At the HSE06 level, the neutral point defect Hᵢ in tetragonal W₃Mo (P4/mmm) (32-atom cell, from the pure elements) (remark: doubtful: it includes the strain energy of another functional's geometry) shows a formation energy of 0.70 eV.
At the TM level, the (010) face of monoclinic B₄NP₂As (Cm) (7.6 Å film) shows a calculated band gap of 1.03 eV.
According to r2SCAN, a (10-10) film of HfAgZn (about 13 Å thick (on the ordered crystal's own axes), with Cd for the outermost Ag) has a density of states within about 0.2 eV of the Fermi level of 0.717 states/eV per atom.
According to r2SCAN, the (010) face of orthorhombic Rb₂CuTaSe₄ (Fddd) (10.4 Å film) has a surface energy of 0.26 J/m2.
At the r2SCAN level, the (001) face of tetragonal Fe₄Co₃ (I4/mmm) (9.8 Å film) shows a surface energy of 2.81 J/m2.
According to r2SCAN, the (100) face of tetragonal TiV₂N (P4/nmm) (7.5 Å film) has a surface energy of 2.88 J/m2.
At the HSE06 level, the point defect As_P in trigonal BaSrPd₂P₂ (P-3m1) (1 in 8) shows a density of states within about 0.4 eV of the Fermi level of 0.314 states/eV per atom.
According to SG4, the (10-11) face of rhombohedral BaCu₄P₂ (R-3m) (6.9 Å film) has a calculated band gap of 0.00 eV.
According to HISS, the point defect Ga_Pd in orthorhombic Pd₂B (Pnnm) (1 in 16) has a density of states within about 0.4 eV of the Fermi level of 0.176 states/eV per atom.
According to LDA, CaAs2 (Pnma) has a calculated gap between filled and empty levels of 0.000 eV.
According to r2SCAN, monoclinic Sn₃Ge₂Si₇ (Cm) has a density of states within about 0.4 eV of the Fermi level of 0.078 states/eV per atom.
According to HSE06, the point defect H_O (site 2 of 2) in tetragonal YBiV₂O₈ (I-4m2) (4.17% H) has a calculated widest gap near the Fermi level of 2.717 eV, a calculated gap between filled and empty levels of 2.717 eV and a net spin moment of the cell of 1 μB. When undoped Bi0.5Y0.5VO4 (alloy, I41/amd) is measured, the band gap is 2.7 eV (diffuse reflectance onset).
According to PBEsol, the point defect Cd_Hg (site 1 of 3) in triclinic Hg₃Zn₄Te₇ (P1) (1 in 6) has a calculated widest gap near the Fermi level of 0.282 eV and a calculated gap between filled and empty levels of 0.282 eV.
According to PBEsol, monoclinic Y₃Al₃In₂N₈ (P2/m) has a volume of 12.1 Å³/atom.
According to PBEsol+DMFT, orthorhombic YCoSn (Pnma) has a largest lasting moment of a d shell in the paramagnet of 0.338 μB, a largest instantaneous moment of a d shell of 1.472 μB and a mass enhancement of the quasiparticles of 1.467.
At the r2SCAN level, the neutral point defect Pt_Au in tetragonal Sc₃Pt₂Au (P4/mmm) (24-atom cell, from the pure elements) shows a formation energy of -0.76 eV.
According to SOGGA, the (110) surface of Sr3CaZn2 (P4mm) (8.1 Å film) (remark: doubtful: it includes the strain energy of another functional's geometry) has a surface energy of 0.54 J/m2.
At the r2SCAN+SOC level, the neutral point defect V_Bi in hexagonal Sc₄InBiN₂ (P-6m2) (32-atom cell, from the pure elements) (remark: doubtful: it includes the strain energy of another functional's geometry) shows a formation energy of 0.71 eV.
At the GAM level, tetragonal V₁₀MnCuSi₄ (I-42m) (remark: doubtful: it includes the strain energy of another functional's geometry) shows an energy of mixing from V5MnSi2 and V5CuSi2 in the P-4m2 structure of -6.642 meV/atom.
According to HSE06, the neutral point defect V_Co (6-fold site) in rhombohedral Hf₄Co₇Ge₃Si₃ (R3m) (34-atom cell, from the pure elements) (remark: doubtful: it includes the strain energy of another functional's geometry) has a formation energy of 2.31 eV.
At the PET-OMat-S (machine-learned potential) level, hexagonal Zr₃RhGa₅ (P-62m) shows an elastic constant C44 of 90.16 GPa, a Poisson's ratio (Hill average) of 0.289, a longitudinal speed of sound in a polycrystal of 5.063 km/s, a transverse speed of sound in a polycrystal of 2.760 km/s and an elastic Debye temperature of 352.4 K.
At the LDA level, Bi3SbAsSe2 (P-1) (remark: doubtful: it includes the strain energy of another functional's geometry) shows a formation energy of -0.11 eV/atom.
At the r2SCAN level, the (110) face of tetragonal Ti₄WRu₃ (P4/mmm) (8.6 Å film) shows a mean distance to the nearest neighbour of 2.595 Å, a distance between the film's outermost nuclei of 6.530 Å and a shortest distance between two atoms of 2.518 Å.
According to optB88-vdW, the (110) face of C54 TiSi₂ (8.2 Å film) has a density of states within about 0.2 eV of the Fermi level of 0.580 states/eV per atom.
According to PET-OMat-S (machine-learned potential), a two-dimensional crystal of monoclinic MnV₂S₆ (C2/m) (1 layer) (remark: doubtful: it includes the strain energy of another functional's geometry) has a formation energy of -0.75 eV/atom.
According to HSE06, the (010) face of orthorhombic MgY₃Ir₃Zn₂ (Amm2) (12.2 Å film) has a density of states within about 0.2 eV of the Fermi level of 0.322 states/eV per atom.
According to TM, Fe4AsPO11 (P1) (remark: not the ground state) has a net magnetic moment of 1.06 μB/atom.
According to r2SCAN, the neutral point defect V_Ta (next to 7 Ta and 7 W) in orthorhombic Ta₇W₅ (Cmmm) (24-atom cell) (remark: doubtful: the result may have an error that comes from the set-up or the analysis) has a mean outward shift of the defect site's first shell of neighbours of -0.026 Å.
At the PBEsol level, rhombohedral HgAsP (R3m) shows a lowest optical phonon at the zone centre (negative if imaginary) of 21.89 cm⁻¹.
At the HISS level, the (10-11) face of trigonal IrCo (P-3m1) (6.6 Å film) shows a density of states within about 0.2 eV of the Fermi level of 0.411 states/eV per atom, a spin polarisation near the Fermi level of 0.35 % and a largest spin moment on one atom of 2.262 μB.
At the PBEsol level, orthorhombic V₂Rh₃ (Immm) shows a lowest optical phonon at the zone centre (negative if imaginary) of 94.54 cm⁻¹.
According to PET-OMat-S (machine-learned potential), orthorhombic Rh₃CoRu₃Ti (Pmm2) has a bulk modulus of 230 GPa.